VOS [Pmn21] / DFT (PBEsol) / density ρ: 4.177 g/cc / average nearest-neighbor distance: 1.970 angstrom / a-axis lattice constant: 2.951 angstrom / b-axis lattice constant: 5.373 angstrom / c lattice constant: 4.965 angstrom / average nearest-neighbor distance at the 6-coordinate V site: 2.142 angstrom
strontium disilicide [P4132] / DFT (PBE) / compression modulus: 60 GPa; vs measured: bulk modulus = 50.3 GPa (SrSi2 type)
ordered Sc0.5Ga0.5N [R-3m] / DFT (PBE) / calculated band gap Eg: 1.45 eV
platinum nickel silicide PtNi3Si4 [Pm] / DFT-LDA (remark: doubtful: it includes the strain energy of another functional's geometry) / formation energy from the elements: -0.62 eV atom⁻¹
Hf3Ge3N8 [R3] / PET-OMat-S (machine-learned potential) / GH: 51.89 GPa / VRH Young's modulus: 135.6 GPa / single-crystal elastic constant C11: 150.2 GPa / single-crystal elastic constant C12: 65.38 GPa / single-crystal elastic constant C13: 96.34 GPa / single-crystal elastic constant C33: 323.4 GPa
Ge2BiSbTe5 [Cm] / MACE-MPA-0 (machine-learned potential) / average volume per atom: 33.0 A^3/atom
delta-titanium nitride / DFT (PBE) / average volume per atom: 9.6 A^3/atom; vs measured: volume = 9.51 Å³/atom (diffraction)
PtNi4CuAl6 intermetallic [Pm], [010] axis strained by +1.5%, remaining dimensions unchanged / DFT (PBEsol) / DOS near EF (about ±0.4 eV): 0.330 states/eV per atom / elastic strain energy: 1.750 meV atom⁻¹ / tension-positive uniaxial stress: 2.977 GPa
nickeline (nickel arsenide), -2% (0001) biaxial strain / MACE-MPA-0 (machine-learned potential) (remark: without LO-TO splitting) / highest optical phonon frequency at Γ: 264 cm-1
B2 ruthenium aluminide [Pm-3m] / MACE-MPA-0 (machine-learned potential) / average volume per atom: 13.6 A^3/atom; vs measured: volume = 13.39 Å³/atom (diffraction)
GaAlAsSb [R3m], -2% (0001) biaxial strain / DFT (PBE) / elastic strain energy: 8.278 meV atom⁻¹ / average in-plane stress (tensile positive): -2.474 GPa
HfVO4 [P21/c], -0.8% uniaxial strain along [010] / DFT (PBEsol) / a-axis lattice constant: 5.544 angstrom / b-axis lattice constant: 4.654 angstrom / c lattice constant: 5.564 angstrom / density ρ: 7.411 g/cc / average nearest-neighbor distance: 1.936 angstrom / shortest O–neighbor distance in the first coordination shell: 1.900 angstrom